Calculations on N2Pb2Sr in P-3m1 with HSE06 hybrid DFT yield a mean atomic volume of 21.0 Å^3/atom.
With optB86b-vdW, we obtain for Kr in Fm-3m a mean atomic volume of 45.0 Å^3/atom.
Calculations on CoCuPt4Ru2 in P4/mmm (-0.5% equibiaxial strain in (001)) with PET-OMat-S (machine-learned potential) yield a mean atomic volume of 14.1 Å^3/atom.
With PET-MAD-S 1.6 (machine-learned potential), we obtain for AuCaLaSSe2 in Cmcm a mean atomic volume of 25.1 Å^3/atom.
With CHGNet 0.3.0 (machine-learned potential), we obtain for AuLaO2 in Pnnm (+0.5% equibiaxial strain in (010)) a mean atomic volume of 18.2 Å^3/atom.
With r2SCAN meta-GGA, we obtain for BaCuLaMg2 in P4/mmm a mean atomic volume of 30.9 Å^3/atom.
With TM, we obtain for face-centered cubic Rh (+2.4% axial strain in the [111] direction) a mean atomic volume of 13.9 Å^3/atom. When unstrained Rh (Fm-3m) is measured, the volume is 13.75 Å³/atom (diffraction).
With GGA-PBEsol, we obtain for AlAuS2 in R3m a mean atomic volume of 17.8 Å^3/atom.
Calculations on As3Hf8Ni4P in Cm (+0.75% equibiaxial strain in (001)) with GGA-PBEsol yield a mean atomic volume of 16.6 Å^3/atom.
Calculations on Ge2HfO8Si in P-1 (P-1-ordered, unlike-pair fraction 67%) with r2SCAN meta-GGA yield a mean atomic volume of 9.7 Å^3/atom.
Calculations on Pt4S7Se3Zr in P3m1 with r2SCAN+rVV10 yield a mean atomic volume of 20.1 Å^3/atom.
With PBEsol+D3(BJ), we obtain for BeCd4Se5 in I-4 a mean atomic volume of 24.6 Å^3/atom.
With GGA-PBEsol, we obtain for Cd3SnTe5Zn in R3m a mean atomic volume of 26.7 Å^3/atom.
Calculations on AuTa in P4/mmm with HSE06 hybrid DFT yield a mean atomic volume of 17.3 Å^3/atom.
With PET-MAD-S 1.6+D3(BJ) (machine-learned potential), we obtain for C8H7BrO2Ru in P-1 (at p = 6 GPa) a mean atomic volume of 9.1 Å^3/atom. As measured, C8H7BrO2Ru (P-1) at ambient pressure has a volume of 12.71 Å³/atom (298 K, diffraction).
With MACE-MPA-0 (machine-learned potential), we obtain for In3NbO7 in C2221 a mean atomic volume of 13.1 Å^3/atom.
With r2SCAN meta-GGA, we obtain for Ni4Si3Sr2 in I-4m2 a mean atomic volume of 17.6 Å^3/atom.
Calculations on Zr3AlS in Cmcm with HSEsol yield a mean atomic volume of 19.5 Å^3/atom.
With rev-vdW-DF2, we obtain for Hf2S2Se4W in P3m1 a mean atomic volume of 22.9 Å^3/atom.
Calculations on BaI2MgS2Sr in Cmmm with GGA-PBEsol yield a mean atomic volume of 29.6 Å^3/atom.
Calculations on reidite (ZrSiO4) in I41/a with rigid-ion Morse (force field) yield a mean atomic volume of 9.9 Å^3/atom. Measurements on it find a volume of 9.81 Å³/atom (diffraction).
With MEAM (force field), we obtain for AlNiTi6 in Pm-3 (-0.5% equibiaxial strain in (001)) a mean atomic volume of 16.1 Å^3/atom.
Calculations on BiInO8V2 in I-4 with HSE06 hybrid DFT yield a mean atomic volume of 11.8 Å^3/atom.
With PET-OMat-S (machine-learned potential), we obtain for AsGa2P in Cm (+2% equibiaxial strain in (010)) a mean atomic volume of 23.0 Å^3/atom.